Computed values

Task: estimate the DFT (PBEsol) result for NaBiSTe (R3m).
Answer: volume 27.5 Å³ per atom

Task: estimate the r²SCAN+rVV10 result for WSTe (R3m).
Answer: volume 21.6 Å³ per atom

Task: estimate the DFT (PBEsol) result for La2PtGe3 (Imm2).
Answer: volume 22.5 Å³ per atom

Q: What does hybrid DFT (HSE06) give for RuPdP (F-43m)?
A: The volume is 14.1 Å³ per atom.

Task: estimate the DFT (r2SCAN) result for LiN3 (C2/m).
Answer: volume 10.7 Å³ per atom

Q: What does DFT (PBEsol) give for Sn2PbSi (P3m1) (P = 3 GPa)?
A: The volume is 30.2 Å³ per atom.

Task: estimate the DFT (PBEsol) result for MgCd2SeSTe (Cm).
Answer: volume 28.2 Å³ per atom

Q: What does DFT (r2SCAN) give for SrHg3Ga (I4mm)?
A: The volume is 25.4 Å³ per atom.

Task: estimate the r²SCAN+rVV10 result for L12 CrPd3 (Pm-3m) (-1% uniaxial strain along [001]).
Answer: volume 14.5 Å³ per atom

Task: estimate the DFT (r2SCAN) result for NbVCu8 (Cmmm).
Answer: volume 12.3 Å³ per atom

Task: estimate the r²SCAN+SOC result for In3GaNAs3 (P3m1).
Answer: volume 23.6 Å³ per atom

Task: estimate the DFT (PBEsol) result for InAl4SbAs4 (Imm2).
Answer: volume 25.0 Å³ per atom

Task: estimate the MS1 result for Mg2AuGaSe4 (I-42m) (at 6 GPa).
Answer: volume 23.2 Å³ per atom

Task: estimate the DFT (r2SCAN) result for Mn3FeRh2 (P4/mmm).
Answer: volume 13.8 Å³ per atom

Task: estimate the rSCAN result for NiAl (P3m1).
Answer: volume 12.5 Å³ per atom
When NiAl (Pm-3m) is measured, the volume is 11.96 Å³/atom (diffraction).

Q: What does DFT (PBEsol) give for Mg2Ag2PdSn (Cm)?
A: The volume is 17.6 Å³ per atom.